Computed values

rock-salt PbSe (space group Fm-3m), -0.8% uniaxial strain along [110] by DFT-PBEsol -> density 8.383 g/cm³, mean distance to the nearest neighbour 3.047 Å, shortest distance from Se to its first shell of neighbours 3.047 Å, longest distance from Se to its first shell of neighbours 3.053 Å, mean transverse strain 0.261 % [experiment: unstrained PbSe (rock salt, Fm-3m): density = 8.26 g/cm³]
tetragonal BaSrNb2O6 (space group P4/mmm) by MACE-MPA-0 (machine-learned potential) -> volume 14 Å³ per atom
rock-salt niobium monocarbide by DFT-PBE -> density of states within about 0.2 eV of the Fermi level 0.372 states/eV per atom, mean Fermi velocity 8.016 10⁵ m/s, shear modulus (Hill average) 209.5 GPa, Young's modulus (Hill average) 510.5 GPa, elastic constant C11 665.3 GPa, elastic constant C12 120.0 GPa [experiment: shear modulus = 198 GPa (room-temperature experiment of Brown et al. 1966), Young's modulus = 580 GPa, C11 = 620 GPa (rock salt, single crystal), C12 = 200 GPa (rock salt, single crystal)]
fresnoite (Ba2TiSi2O8) by PET-MAD-S 1.6 (machine-learned potential) -> volume 15 Å³ per atom [experiment: volume = 14.55 Å³/atom (diffraction)]
cubic tungsten trisulphide (space group Pm-3m), under biaxial strain of +2.4% in the (111) plane by rev-vdW-DF2 (remark: without LO-TO splitting) -> highest zone-center phonon frequency 366 cm⁻¹
tetragonal zinc(II) selenide (space group P4/nmm), under biaxial strain of -1.5% in the (001) plane by revPBE+D3(BJ) -> volume 20 Å³ per atom [experiment: unstrained ZnSe (F-43m): volume = 22.55 Å³/atom (diffraction)]
aragonite calcium carbonate (space group Pnma) by DFT-PBEsol -> lowest optical phonon at the zone centre (negative if imaginary) 82.82 cm⁻¹, mean electronic relative permittivity 2.952, long-wavelength refractive index (mean over directions) 1.718 [experiment: refractive index = 1.633 (aragonite, single crystal, at 589 nm, mean of the principal indices); CaCO3 (R-3c): electronic permittivity = 2.63 (in the basal plane, infrared reflectance)]
tetragonal Cu2HgSiS4 (space group I-4) by PET-MAD-S 1.6 (machine-learned potential) -> volume 19 Å³ per atom
orthorhombic V2GeO4F2 (space group Pnma), under biaxial strain of -1% in the (100) plane by PET-OMat-S (machine-learned potential) -> energy relative to the unstrained cell 1.127 meV/atom, mean in-plane stress, positive in tension -1.462 GPa
monoclinic CdSnGe2O7 (space group C2), +1% uniaxial strain parallel to [100] by DFT-r2SCAN -> hole mass (harmonic mean over directions) 2.385 m_e, energy relative to the unstrained cell 0.512 meV/atom, uniaxial stress, positive in tension 1.443 GPa
hexagonal TaNbC2 (space group P-6) by SevenNet-0 (machine-learned potential) -> bulk modulus 297 GPa
hexagonal V2WMoTe8 (space group P-6m2) by rev-vdW-DF2 -> formation energy -0.2 eV per atom
wurtzite gallium(III) arsenide (space group P6_3mc), +1.2% uniaxial strain parallel to [11-20] by DFT-PBE -> lattice constant a 4.067 Å, lattice constant c 6.687 Å, density 4.975 g/cm³, mean distance to the nearest neighbour 2.495 Å, shortest distance from Ga to its first shell of neighbours 2.495 Å, longest distance from Ga to its first shell of neighbours 2.507 Å [experiment: unstrained GaAs (P63mc): a = 3.989, c = 6.564 Å (powder); unstrained GaAs (phase not stated): density = 5317 kg/m³ (4 K)]
InGa2Sb2As (space group Cm) by PET-MAD-S 1.6 (machine-learned potential) (remark: without LO-TO splitting) -> highest zone-center phonon frequency 243 cm⁻¹
rutile stannic oxide (space group P4_2/mnm), under biaxial strain of +1.5% in the (110) plane by DFT-HSE06 -> calculated smallest direct gap 2.119 eV [experiment: unstrained SnO2 (tetragonal, P42/mnm): band gap = 3.6 eV]
β-K2SO4-type barium orthosilicate, at 3 GPa by DFT-PBEsol -> volume 15 Å³ per atom [experiment: Ba2SiO4 (Pnma) at ambient pressure: volume = 15.84 Å³/atom (diffraction)]
hexagonal SbNbAs2Cl2 (space group P-6m2) by PBE+D3(BJ) -> formation energy -0.2 eV per atom
rhombohedral C2Si3 (space group R3m) by DFT-PBEsol -> density of states within about 0.2 eV of the Fermi level 0.151 states/eV per atom
orthorhombic TiF2Br2 (space group Cmmm) by PBE+D3(BJ) -> volume 25 Å³ per atom
tetragonal Cu2CN2 (space group I4/mmm), under biaxial strain of -1.5% in the (100) plane by DFT-PBEsol (remark: without LO-TO splitting) -> highest zone-center phonon frequency 1986 cm⁻¹
baddeleyite-type TiO2 (space group P21/c) by HSEsol -> calculated smallest direct gap 3.719 eV [experiment: TiO2 (anatase, I41/amd): smallest direct gap = 3.5 eV]
rhombohedral PbAl2ZrO6 (space group R32) by DFT-r2SCAN -> lowest optical phonon at the zone centre (negative if imaginary) -229.5 cm⁻¹
CuSn4 (space group Ccce) by DFT-PBE -> formation energy 0.0 eV per atom
orthorhombic LaLu2AlO6 (space group Pmn2_1) by DFT-r2SCAN -> mean electron effective mass 0.46 electron masses